| crystal | space group | case | method | remark | result | measured |
|---|---|---|---|---|---|---|
| Sr3Mn2O8 | No. 166 | - | HSE06 | - | maximum spin magnetic moment on a single atom 1.786 Bohr magnetons | - |
| NiZnVO4 | No. 63 | - | PBE+U | - | maximum spin magnetic moment on a single atom 1.790 Bohr magnetons | - |
| AgMn3O2F6 | P21/c | - | r2SCAN | - | maximum spin magnetic moment on a single atom 3.990 Bohr magnetons | - |
| H2MnO2 | No. 12 | +2% uniaxial strain along [100], other dimensions held | LAK | - | maximum spin magnetic moment on a single atom 4.560 Bohr magnetons | unstrained H2MnO2 (P-3m1): ordered moment = 4.95 μB (for Mn, at a low temperature) |
| CdMnTe2 | Pm | - | PBE0 | - | maximum spin magnetic moment on a single atom 4.473 Bohr magnetons | - |
| MnZrO3 | No. 148 | +1.6% uniaxial strain along [1-100], other dimensions held | PBE | - | maximum spin magnetic moment on a single atom 4.425 Bohr magnetons | - |
| MgFe12Cd12Al4 | No. 217 | - | PBE | - | maximum spin magnetic moment on a single atom 2.370 Bohr magnetons | - |
| NaNi3F7 | No. 74 | - | r2SCAN | - | maximum spin magnetic moment on a single atom 1.770 Bohr magnetons | - |
| RuRhNi | P3m1 | - | r2SCAN | doubtful | maximum spin magnetic moment on a single atom 0.627 Bohr magnetons | - |
| LaBiFe2O6 | No. 146 | -0.8% biaxial strain in the (0001) plane | HSE06 | - | maximum spin magnetic moment on a single atom 4.035 Bohr magnetons | - |
| Mn6SnP4 | No. 187 | - | PBE | - | maximum spin magnetic moment on a single atom 1.870 Bohr magnetons | - |
| Sr5NiV4O14 | No. 1 | - | PBE+U | - | maximum spin magnetic moment on a single atom 1.810 Bohr magnetons | - |
| EuB6 | No. 221 | - | PBEsol | - | maximum spin magnetic moment on a single atom 6.633 Bohr magnetons | - |
| VNb2TaO8 | Cmmm | - | HSE06 | - | maximum spin magnetic moment on a single atom 2.310 Bohr magnetons | - |
| La2NiSnO6 | Fm-3m | at 10 GPa | PBE | - | maximum spin magnetic moment on a single atom 1.539 Bohr magnetons | - |
| calcite-type VBO3 | - | - | PBE+U | - | maximum spin magnetic moment on a single atom 1.930 Bohr magnetons | - |
| K3MnTi7O17 | No. 8 | - | r2SCAN | - | maximum spin magnetic moment on a single atom 3.700 Bohr magnetons | - |
| KAuMnS2 | No. 119 | - | PBE | not the ground state | maximum spin magnetic moment on a single atom 4.059 Bohr magnetons | - |
| MnBi2Se2Te2 | No. 160 | -1% biaxial strain in the (0001) plane | LDA | - | maximum spin magnetic moment on a single atom 4.614 Bohr magnetons | - |
| Pr2O3 | P-3m1 | +1% uniaxial strain along [0001], other dimensions held | MS2 | - | maximum spin magnetic moment on a single atom 1.887 Bohr magnetons | - |
| Co2CrCGe | No. 63 | - | PBE | - | maximum spin magnetic moment on a single atom 1.660 Bohr magnetons | - |
| BaSrMn2O6 | P-6m2 | +2.4% uniaxial strain along [1-100] | LDA | not the ground state | maximum spin magnetic moment on a single atom 2.348 Bohr magnetons | - |
| Pb2FeNbO6 | No. 25 | spins alternating (001) planes | PBEsol | - | maximum spin magnetic moment on a single atom 3.528 Bohr magnetons; ΔE relative to the FM-initialized calculation -57.36 meV per Fe atom | PbFe0.5Nb0.5O3 (alloy, rhombohedral perovskite, R3): ordered moment = 2.55 μB (polycrystal, for Fe, 4.2 K, neutron diffraction) |
| Li2Co3CuB | No. 227 | - | PBE | - | maximum spin magnetic moment on a single atom 0.930 Bohr magnetons | - |
| Mg2V3FeO8 | No. 12 | - | PBE+U | - | maximum spin magnetic moment on a single atom 4.280 Bohr magnetons | - |
| NaV6CuO12 | P2 | - | PBE+U | - | maximum spin magnetic moment on a single atom 1.860 Bohr magnetons | - |
| beta-TiBr3 | - | +1.2% biaxial strain in the (0001) plane | LDA | - | maximum spin magnetic moment on a single atom 0.146 Bohr magnetons; E_strain 1.218 meV/atom; mean in-plane stress (negative in compression) 0.611 GPa | - |
| BiMnMoO6 | C2 | - | r2SCAN | - | maximum spin magnetic moment on a single atom 3.770 Bohr magnetons | - |
| spinel FeCr2O4 | - | +1% uniaxial strain along [110] | PBEsol | - | maximum spin magnetic moment on a single atom 3.019 Bohr magnetons; E_strain 0.619 meV/atom; applied uniaxial stress (σ > 0 for tension) 1.960 GPa | - |
| Li2MnNb2O7 | I4/mmm | - | r2SCAN | - | maximum spin magnetic moment on a single atom 4.630 Bohr magnetons | - |
| NaCoVF6 | No. 150 | - | r2SCAN | - | maximum spin magnetic moment on a single atom 2.780 Bohr magnetons | - |
| inverse Heusler Ti2CoSi | - | - | WC | - | maximum spin magnetic moment on a single atom 1.346 Bohr magnetons | - |